Simulation summary

As measured, Sr3V2O8 (R-3m) has an optical gap of 3.75 eV (powder, diffuse reflectance edge). palmierite-type Sr$_3$V$_2$O$_8$ was studied in HSE, where its theoretical maximum bandgap in the neighbourhood of the Fermi energy equals 5.296 eV and its theoretical HOMO-LUMO gap equals 5.296 eV. a tetragonal Rh$_5$InAl$_4$(110) slab (space group P4/mmm) (8.4 Å thick film) was studied in r²SCAN, where its D(E) averaged from about 0.2 eV below to about 0.2 eV above E$_F$ equals 0.414 states/eV per atom. Within GGA-PBEsol, a monoclinic Fe$_5$Ni(010) slab (space group C2/m) (7.3 Å thick film) (remark: not the ground state) is found to have a magnetization M of 2.22 μB/atom. Within r2SCAN+D3(BJ)-ATM, the (101) surface of Lu2BiO2 (space group I4/mmm) (7.2 Å film) is found to have a specific surface energy of 1.20 J m-2.